First-principles data

According to HSE06 hybrid DFT, OP3S4Sc8 in R-3m has a DOS near EF (about ±0.4 eV) of 0.317 states/eV per atom.
At the DFT (PBEsol) level, Ti2V2Cu in Fmmm shows a DOS near EF (about ±0.4 eV) of 1.212 states/eV per atom.
At the DFT (PBEsol) level, a neutral Ru vacancy in TiRuGe in Pnma (24-atom cell) shows a DOS near EF (about ±0.4 eV) of 0.675 states/eV per atom.
At the HSE06 hybrid DFT level, substitutional gallium on the silicon site (3-fold site) in Si5Yb3 in P31m (site fraction 1/15) shows a DOS near EF (about ±0.4 eV) of 0.398 states/eV per atom.
According to WC, substitutional iridium on the manganese site (next to 8 Mn) in D03 trimanganese silicide (x_Ir = 16.7%) has a DOS near EF (about ±0.4 eV) of 0.802 states/eV per atom, a spin polarization P close to the Fermi level of -2.75 %, a net spin magnetization integrated over the cell of 7.535 μ_B and a largest on-site spin moment of 1.821 μ_B.
According to DFT-LDA, substitutional tantalum on the hafnium site (9-fold site) in CuGa3Hf3 in C2/m (x_Ta = 8.33%) has a DOS near EF (about ±0.4 eV) of 0.568 states/eV per atom.
According to HISS, Ga5Mn2 in P4/mbm has a DOS near EF (about ±0.4 eV) of 0.300 states/eV per atom, a spin polarization P close to the Fermi level of -8.03 % and a largest on-site spin moment of 3.969 μ_B. In experiments on it, the ordered moment is 1.777 μB (for Mn, neutron diffraction).
At the DFT (PBEsol) level, substitutional manganese on the iron site in Al8Fe4Hf in I4/mmm (x_Mn = 25%) shows a DOS near EF (about ±0.4 eV) of 0.608 states/eV per atom, a spin polarization P close to the Fermi level of -12.17 %, a net spin magnetization integrated over the cell of 5.043 μ_B and a largest on-site spin moment of 1.583 μ_B.